Calculated properties

formula  symmetry  case  functional  remark  result  experiment
MnRh  Pm-3m  spins up-up-down  EV93  -  density of states within about 0.4 eV of the Fermi level 0.926 states/eV per atom; spin polarisation near the Fermi level 13.05 %; largest spin moment on one atom 3.600 μB  MnRh (tetragonal CuAu (L1_0) type, P4/mmm): ordered moment 2.3 μB (for Mn, 77 K, neutron diffraction)
Cu2ZnGeSTe3  Amm2  -  optPBE-vdW  doubtful: it includes the strain energy of another functional's geometry  formation energy -0.21 eV/atom  -
trigonal GaAl3N3As  P3m1  -  r2SCAN meta-GGA  -  volume 13.2 Å³/atom  -
rhombohedral LiTaS3  R3c  -  GW (G₀W₀@r2SCAN)  -  computed band gap 1.30 eV  -
tetragonal dicobalt boride  I4/mcm  ε_[110] = -1%, uniaxial  SOGGA11  -  volume 9.0 Å³/atom  unstrained Co2B (I4/mcm): volume 8.85 Å³/atom (diffraction)
tetragonal WV2CN2  I4/mmm  -  DFT (PBEsol)  -  density of states within about 0.4 eV of the Fermi level 0.783 states/eV per atom; highest zone-centre vibration of the computed cell 704.0 cm⁻¹  -
C2H6O6  P21/c  -  DD-RSH-CAM  -  computed band gap 8.50 eV  -
cubic La6Al2NO  Fm-3m  -  r2SCAN meta-GGA  -  volume 26.0 Å³/atom  -
cubic TaMoNiAl  F-43m  -  EAM (force field)  without LO-TO splitting  highest zone-center phonon frequency 237 cm-1  -
monoclinic C6H6S6  P2_1/c  ε_[010] = +0.8%, uniaxial  r2SCAN+D3(BJ)  -  mean electron effective mass 1.53 m_e  -
rhombohedral TiMoRuCo3  R3m  -  PET-OMat-S (machine-learned potential)  -  formation energy -0.07 eV/atom  -
orthorhombic Pt5ZnAl2  Cmmm  -  HSE06 hybrid DFT  -  density of states within about 0.2 eV of the Fermi level 0.122 states/eV per atom  -